Computed values

[PBE] SiO2 [#181], biaxially strained by +4.5% in the (0001) plane, cell otherwise fixed (remark: without LO-TO splitting): top optical phonon = 1053 cm-1; vs lab value: unstrained SiO2 (P42/mnm): highest zone-centre phonon 966.2 cm⁻¹ (Raman)